DFT results

Calculations on Mn2ScSbO6 (R3) with r2SCAN+U yield an atomic volume of 12 Å^3/atom.

Calculations on NaCa5Cu6P5Te (Cm) with r2SCANh yield an atomic volume of 19 Å^3/atom.

Calculations on GdTiTaO6 (P21/c) with r²SCAN yield an atomic volume of 12 Å^3/atom.

With r2SCAN+rVV10, we obtain for ThRu2Si2 (I4/mmm) an atomic volume of 17 Å^3/atom.

With r²SCAN, we obtain for RhPt5Ge2 (P21/m) an atomic volume of 15 Å^3/atom.

Calculations on Ba3AsCl3 (Pm-3m) with r2SCAN+rVV10 yield an atomic volume of 38 Å^3/atom.

Calculations on RuTeS (Pca21) with r2SCAN+rVV10 yield an atomic volume of 18 Å^3/atom.

With r²SCAN, we obtain for CdZnInAlAs2S2 (P21) an atomic volume of 24 Å^3/atom.

Calculations on VO2F (P212121) with r2SCAN+rVV10 yield an atomic volume of 12 Å^3/atom.

With r²SCAN, we obtain for HfZr3Se2 (P4mm) an atomic volume of 21 Å^3/atom.

With r²SCAN, we obtain for Fe2Ge (Pbcm) an atomic volume of 13 Å^3/atom.

With r²SCAN, we obtain for LiY2CuSe4 (R3m) an atomic volume of 23 Å^3/atom.

Calculations on Cd3(SH)S2Cl (C2/c) with r2SCAN+rVV10 yield an atomic volume of 24 Å^3/atom.

With r²SCAN, we obtain for sillimanite (Al2SiO5) (Pnma) an atomic volume of 10 Å^3/atom. Experimentally, it has a volume of 10.38 Å³/atom (298 K, diffraction).

Calculations on CaTiO3 (R-3) with r²SCAN yield an atomic volume of 12 Å^3/atom. In experiments on CaTiO3 (Pnma), the volume is 11.17 Å³/atom (diffraction).

Calculations on TiCoGe2 (Pbam) with r²SCAN yield an atomic volume of 14 Å^3/atom.

Calculations on Ta2PtS6 (Cc) with r2SCAN+rVV10 yield an atomic volume of 20 Å^3/atom.

With r²SCAN, we obtain for CaLa2Cu2Be4 (Cmmm) an atomic volume of 19 Å^3/atom.

With r2SCAN+rVV10, we obtain for Zn5In4Ga4S17 (I-4) an atomic volume of 22 Å^3/atom.

With r²SCAN, we obtain for Au5Zn (Cmmm) an atomic volume of 17 Å^3/atom.

With r²SCAN, we obtain for InAl4P5 (Cmc21) an atomic volume of 21 Å^3/atom.

With r²SCAN, we obtain for LaAu2Si2 (I4/mmm) an atomic volume of 20 Å^3/atom. Experimentally, LaAu2Si2 (I4/mmm) has a volume of 19.15 Å³/atom (diffraction).

With r²SCAN, we obtain for ZrMoGa4 (C2/m) an atomic volume of 16 Å^3/atom.

Calculations on ScHfPt5 (P4/mmm) with r²SCAN yield an atomic volume of 18 Å^3/atom.

With r²SCAN, we obtain for Ba6CaI2F12 (P-6) an atomic volume of 20 Å^3/atom.

Calculations on Rb2CaHgF6 (P-3m1) with r²SCAN yield an atomic volume of 19 Å^3/atom.

Calculations on Cs2S2 (Immm) with r²SCAN yield an atomic volume of 43 Å^3/atom. In the lab, it shows a volume of 43.97 Å³/atom (diffraction).

Calculations on Lu2IrAl3 (P63/mmc) with r²SCAN yield an atomic volume of 18 Å^3/atom.

With r²SCAN, we obtain for Zn2BPN4 (Pc) an atomic volume of 9 Å^3/atom.

Calculations on Ti2NbN4 (Cmmm) with GGA-PBEsol yield an atomic volume of 11 Å^3/atom.

Calculations on BaPd (P63/mmc) with r²SCAN yield an atomic volume of 39 Å^3/atom.

Calculations on W4BeB4 (C2/m) with r²SCAN yield an atomic volume of 10 Å^3/atom.